Task: estimate the r²SCAN result for K2SeS2 [Cmc21].
Answer: volume 28.0 Å³ per atom

Q: What does GGA-PBE give for orthorhombic Zn₃Gd [Pnma]?
A: The volume is 18.9 Å³ per atom.

Task: estimate the r2SCAN+D4 result for triclinic GaSe₃S₃Cl₃ [P1̄].
Answer: volume 29.4 Å³ per atom

Q: What does r²SCAN give for hexagonal Zn₂Ca₃Si₄ [P6̄2m]?
A: The volume is 20.9 Å³ per atom.

Task: estimate the GGA-PBE result for tetragonal GdSF [P4/nmm].
Answer: volume 17.1 Å³ per atom
Experimentally, it has a volume of 16.75 Å³/atom (diffraction).

Task: estimate the r²SCAN result for K2C2O4 [Pbam].
Answer: volume 14.2 Å³ per atom
When it is measured, the volume is 14.35 Å³/atom (diffraction).

Q: What does r²SCAN give for cubic AlCaRbF₆ [F4̄3m]?
A: The volume is 15.1 Å³ per atom.

Task: estimate the r²SCAN result for trigonal Ta₂Ba₄O₉ [P321].
Answer: volume 16.8 Å³ per atom
Experiment gives Ta2Ba4O9 (P63/m) a volume of 17.83 Å³/atom (diffraction).